Computed values

[GGA-PBEsol] Al2Ga3InAs2Sb4 (P1, #1), P1 order with 43% unlike pairs: volume per atom = 27.6 Å3/atom
[TPSS] In6WO12 (R-3), +2.4% uniaxial strain along [0001]: computed Eg = 1.93 eV
[HSE06+D3(BJ)] Sn2VSe6 (C2/m, #12), +1% uniaxial strain along [010]: computed Eg = 0.00 eV
[PET-OMat-S (machine-learned potential)] AlPt5Ti4 (P4/mmm, #123): Hill-averaged shear modulus GH = 81.39 GPa, Hill Young's modulus EH = 213.0 GPa, C11 = 292.9 GPa, C12 = 104.6 GPa, C13 = 143.5 GPa, C33 = 304.9 GPa
[vdW-DF2] S (Cmcm, #63) (remark: doubtful): hole effective mass (harmonic mean over directions) = 1.058 m_0
[PET-OMAD-S+D3(BJ) (machine-learned potential)] ordered Ga0.875Al0.125Te0.375Se0.625 (P3m1, #156), at 4 GPa: volume per atom = 22.8 Å3/atom
[optB88-vdW] GeSiO4 (I41md), +3% biaxial strain in the (001) plane: computed Eg = 3.05 eV
[r²SCAN] CuYS2 (P3m1, #156): volume per atom = 20.2 Å3/atom [measured: CuYS2 (Pnma): volume 21.06 Å³/atom (diffraction)]
[GGA-PBEsol] Cr8TaZr3 (R3m, #160): DOS near EF (about ±0.4 eV) = 0.743 states/eV per atom
[PET-OMat-S (machine-learned potential)] Al2CuS3I (Cm, #8): enthalpy of formation = -0.83 eV atom⁻¹
[GGA-PBEsol] ordered Sn0.25Ge0.75 (P-4m2, #115) (remark: without LO-TO splitting): highest optical phonon frequency at Γ = 254 cm⁻¹
[optB88-vdW] L21 FeCo2Si: magnetization M = 1.24 μB per atom [measured: saturation moment per atom 1.5 μB (L2_1, ordered bulk samples)]
[r²SCAN+D3(BJ)] ordered GaSe0.5S0.5 (R3m, #160), +2% biaxial strain in the (0001) plane (remark: without LO-TO splitting): highest optical phonon frequency at Γ = 328 cm⁻¹ [measured: unstrained GaSe0.5S0.5 (alloy, layered hexagonal, P63/mmc): highest zone-centre phonon 340 cm⁻¹ (Raman spectroscopy)]
[r²SCAN+D3(BJ)] Ti4GeSe10 (P-3m1, #164), on the lattice of Ti4SnSe10: mean nearest-neighbor separation = 2.563 angstrom, mean bond length between the Ge site and its 6 nearest neighbours = 2.559 angstrom
[SevenNet-l3i5 (machine-learned potential)] ZrRuSr2O6 (P4/mmm, #123): Hill-averaged shear modulus GH = 79.68 GPa, Hill Young's modulus EH = 205.2 GPa, C11 = 328.1 GPa, C12 = 94.03 GPa, C13 = 78.09 GPa, C33 = 296.3 GPa
[r²SCAN-L] CrCl3 (Pm-3m, #221): computed Eg = 0.00 eV [measured: CrCl3 (monoclinic layered, C2/m): optical gap 3.1 eV (optical transmission)]
[GGA-PBEsol] ordered Hg0.5Zn0.5S (P6_3mc, #186), on the lattice of HgZnSe2: lowest zone-center optical phonon frequency (negative if imaginary) = 28.18 cm⁻¹
[GGA-PBEsol] Al6Si5 (R-3c, #167), on the lattice of Al6Ge5: Debye temperature from elastic wave velocities = 524.2 K
[optPBE-vdW] UCsF6 (R-3, #148): volume per atom = 19.5 Å3/atom [measured: volume 19.58 Å³/atom (diffraction)]
[rMS-RPBEl] Ni2PdMoGe2 (P4mm, #99), +3.6% shear strain between [110] and [001]: computed Eg = 0.00 eV
[r²SCAN+D3(BJ)] LaF2I (R-3m, #166), +1.5% biaxial strain in the (0001) plane: lattice parameter a = 4.271 angstrom, c lattice constant = 34.29 angstrom, ρ_calc = 5.588 g/cm3, mean nearest-neighbor separation = 2.650 angstrom, shortest La nearest-neighbour distance = 2.391 angstrom, largest La–ligand distance in the first coordination shell = 2.698 angstrom
[PBEsol+SOC] CrGeO3 (Pmma, #51), spins ferromagnetic: DOS near EF (about ±0.2 eV) = 0.315 states/eV per atom, largest single-site spin moment (m_max) = 3.453 μ_B, largest orbital moment magnitude on any atom = 0.040 μ_B
[optB88-vdW] Co2La2Mg (Cmmm, #65), spins ferromagnetic: DOS near EF (about ±0.4 eV) = 1.147 states/eV per atom, DOS spin polarization near EF = -21.57 %, largest single-site spin moment (m_max) = 0.745 μ_B
[r²SCAN] PtBaSi3 (I4mm, #107), -4.5% biaxial strain in the (001) plane, other dimensions held (remark: without LO-TO splitting): highest optical phonon frequency at Γ = 383 cm⁻¹